Sc2InAlN4 in P3m1 (on the lattice of Sc2GaAlN4) was studied in r2SCAN (remark: without LO-TO splitting), where its top zone-centre optical mode equals 818 cm^-1.
Within MACE-MPA-0+D3(BJ) (machine-learned potential), 3R-WS2 in R3m (+2.25% shear strain between [11-20] and [0001]) (remark: without LO-TO splitting) is found to have a top zone-centre optical mode of 428 cm^-1. As measured, WS2 (P63/mmc) has a highest zone-centre phonon of 438 cm⁻¹ (at 300 K, by infrared reflectance, on a pressed pellet).